Calculated properties

[PET-OMat-S (machine-learned potential)] W3Au (Pm-3n): atomic volume = 16 Å^3/atom
[DFT-PBEsol] NbO2 (I4_1/a): atomic volume = 12 Å^3/atom
[DFT-PBEsol] BaScSnF (P4/nmm): atomic volume = 27 Å^3/atom
[PET-OMat-S (machine-learned potential)] WSnO4 (P213): atomic volume = 19 Å^3/atom [expt.: WSnO4 (Pnna): volume = 13.65 Å³/atom (diffraction)]
[PET-OMat-S (machine-learned potential)] CaFeIrGe2 (F222), ordered F222 structure: atomic volume = 18 Å^3/atom
[DFT (LDA)] NaAg2TlSe2 (P-3m1): atomic volume = 22 Å^3/atom
[DFT-r2SCAN] SrLaZn2Si2 (Pmma): atomic volume = 23 Å^3/atom
[DFT-PBEsol] Ge2Sn4Se5Te (P3m1): atomic volume = 25 Å^3/atom
[DFT-PBEsol] Ta5Nb2 (I4/mmm): atomic volume = 18 Å^3/atom
[GFN1-xTB (tight binding)] ordered Si0.4Ge0.6 (R3m): atomic volume = 23 Å^3/atom
[r2SCAN+D3(BJ)] AlSbSe4 (P2/m): atomic volume = 24 Å^3/atom
[DFT-r2SCAN] MnCuSi2 (P2_1): atomic volume = 12 Å^3/atom
[PET-OMat-S (machine-learned potential)] Ag2Cu3NiSn2 (Pm): atomic volume = 16 Å^3/atom
[MACE-MPA-0+D3(BJ) (machine-learned potential)] BaLuAgS3 (Cmcm): atomic volume = 23 Å^3/atom
[DFT-r2SCAN] BaHfSb2O8 (P-3m1): atomic volume = 18 Å^3/atom
[SevenNet-0 (machine-learned potential)] Y4Hf3Zr3O18 (Cm), at 2.5 GPa: atomic volume = 14 Å^3/atom